First-principles data

With DFT-LDA, we obtain for B2PSb (R3m) a V/N of 14.5 Å³ per atom.

Calculations on ordered CoS0.5Te0.5 (P-4m2) with HSE (remark: doubtful: the cell is unstable against strain in DFT) yield an elastic stiffness c11 of 242.0 GPa, an elastic stiffness c12 of 42.69 GPa, an elastic stiffness c13 of 68.35 GPa, an elastic stiffness c33 of 119.3 GPa and an elastic stiffness c44 of -3.91 GPa.

Calculations on As2Mo (Pa-3) with PBEsol+SOC yield a net spin moment of 0.68 μ_B/atom.

With GGA-PBEsol, we obtain for AlB2-type B2Sc (uniaxial [0001] strain of +3%) an avg. transverse strain εT of -0.366 %.

Calculations on F6KLiPd (P312) with mBEEF yield a V/N of 15.1 Å³ per atom.

With rVV10, we obtain for Hf3Te2 (I4/mmm) ((001) plane strained biaxially by -0.75%) a DOS within ~0.2 eV of EF of 0.545 states/eV per atom, a total energy per atom referenced to zero strain of 1.901 meV per atom and an average of the two in-plane principal stresses (tension taken as positive) of -1.552 GPa.

With GGA-PBEsol, we obtain for Au3BiTe4 (C2/m) an E_f of -0.07 eV per atom.

Calculations on IrRhSe6Sr (P312) with PBEsol+DMFT yield a highest long-lived on-site d-electron moment in the paramagnetic (PM) phase of 0.052 Bohr magnetons, a max. instantaneous d moment of 1.220 Bohr magnetons and a quasiparticle mass enhancement 1/Z of 1.021.

With PET-OMat-S (machine-learned potential), we obtain for BeS2Zn (P-4m2) (at p = 6 GPa) a mean phonon thermal conductivity κph at a temperature of 300 K of 31.50 W/m·K, a basal-plane (⊥ c) lattice thermal conductivity at T = 300 K of 35.57 W/m·K, a κL,c(300 K) of 23.36 W/m·K and an isotropic average of the lattice thermal conductivity tensor at 300 K in the absence of isotopic disorder of 35.10 W/m·K.

With r2SCAN+rVV10, we obtain for STi (P-6m2) a V/N of 14.8 Å³ per atom. In experiments on STi (R-3m), the volume is 14.86 Å³/atom (diffraction).

Calculations on As2CdP2PbSr4 (Pm) with HSE yield a V/N of 30.6 Å³ per atom.

With GAM, we obtain for ZrW3B4 (Pmm2) an E_f of -0.73 eV per atom.